Calculated properties

B8N2AsP3Sb2 (space group C2); DFT-r2SCAN; V/N: 11 Å³ per atom
carbon dioxide (space group Pnma), at 3 GPa; DFT (LDA); V/N: 11 Å³ per atom; vs measured: CO2 (Pa-3) at ambient pressure: volume = 14.82 Å³/atom (150 K, diffraction)
InGa5Al2P2As6 (space group Fmm2), -4.5% biaxial strain in the (001) plane; DFT-r2SCAN; V/N: 22 Å³ per atom
Ga2Al4N3As3 (space group P3m1); DFT-PBEsol; V/N: 16 Å³ per atom
W$_2$CoPt (space group Pmmm); DFT-r2SCAN; V/N: 14 Å³ per atom
LaTaN$_2$O (space group Fmmm), -3% uniaxial strain along [100]; SevenNet-l3i5 (machine-learned potential); V/N: 13 Å³ per atom
rock-salt tin telluride (space group Fm$\bar{3}$m), -0.8% uniaxial strain along [001]; HSE12; V/N: 32 Å³ per atom; vs measured: unstrained SnTe (Fm-3m): volume = 31.45 Å³/atom (diffraction)
YRhC (space group P4$_2$/mmc); r2SCAN+rVV10; V/N: 16 Å³ per atom
CrPt$_2$Cu (space group P4/mmm); DFT-PBEsol; V/N: 13 Å³ per atom
CaCuAsF (space group P4/nmm), +1% uniaxial strain along [100]; DFT-HSE06; V/N: 17 Å³ per atom
Mn$_3$Pt (space group Pm$\bar{3}$n), spins parallel; DFT (LDA) (remark: doubtful); V/N: 12 Å³ per atom; vs measured: Mn3Pt (Pm-3m): volume = 14.08 Å³/atom (diffraction)
KInP$_2$S$_7$ (space group C2), at 0.5 GPa; DFT-HSE06; V/N: 26 Å³ per atom; vs measured: KInP2S7 (C2) at ambient pressure: volume = 24.74 Å³/atom (diffraction)
Au$_2$AlBSe$_4$ (space group I$\bar{4}$); DFT-r2SCAN; V/N: 21 Å³ per atom
CaVS$_3$ (space group Cmc2$_1$); SevenNet-0 (machine-learned potential); V/N: 21 Å³ per atom
Mg$_3$La$_3$NiPd$_2$ (space group P$\bar{6}$2m), +1% biaxial strain in the (10-10) plane; DFT-PBEsol; V/N: 23 Å³ per atom
Ni$_{12}$In$_2$AlGa (space group I4/mmm); PET-OMat-S (machine-learned potential); V/N: 12 Å³ per atom
Cu4In4Se7S (space group Imm2); PET-MAD-S 1.6 (machine-learned potential); V/N: 24 Å³ per atom
Pt$_3$Pd$_2$In (space group Fddd), at 7.5 GPa; DFT-PBEsol; V/N: 15 Å³ per atom
Sc$_2$SO$_5$ (space group P1), at 5 GPa; DFT-PBEsol; V/N: 11 Å³ per atom
Ga2B2As3Sb (space group P3m1), +1% biaxial strain in the (10-10) plane; DFT-r2SCAN; V/N: 20 Å³ per atom
BiSF (space group Pnma); DFT (LDA); V/N: 18 Å³ per atom
Ge5SSe3Te (space group R3m), at 8 GPa; DFT-r2SCAN; V/N: 20 Å³ per atom
C10H6N2O4 (space group P-1), at 1.5 GPa; HSE06+D3(BJ); V/N: 9 Å³ per atom; vs measured: C10H6N2O4 (P-1) at ambient pressure: volume = 10.78 Å³/atom (diffraction)
Cd2Hg2STe3 (space group P3m1), -1% biaxial strain in the (0001) plane; rMS-RPBEl; V/N: 33 Å³ per atom
InBiS$_2$ (space group R$\bar{3}$m), +1.6% biaxial strain in the (0001) plane; DFT-r2SCAN; V/N: 26 Å³ per atom
Lu$_2$Mo$_2$C$_3$ (space group C2/m); PET-OMat-S (machine-learned potential); V/N: 14 Å³ per atom
Ga$_2$SbP (space group Pmc2$_1$); DFT-r2SCAN; V/N: 24 Å³ per atom
Ti5Co4Pt (space group P4/mmm); EAM (force field) (remark: doubtful: it relaxed to a cell whose proportions differ from the given one's by over 8%); V/N: 15 Å³ per atom
MoCr$_2$InB$_4$ (space group Pmmm); DFT-HSE06; V/N: 10 Å³ per atom
Ti$_2$Fe (space group I4/mmm), +1% biaxial strain in the (110) plane; DFT-PBEsol; V/N: 14 Å³ per atom
W$_3$Se$_4$STe (space group Cm); GFN1-xTB (tight binding) (remark: doubtful: it relaxed to a cell whose proportions differ from the given one's by over 8%); V/N: 18 Å³ per atom
Sc$_3$GaAl$_4$N$_8$ (space group Cm), +2% biaxial strain in the (010) plane; DFT-HSE06; V/N: 12 Å³ per atom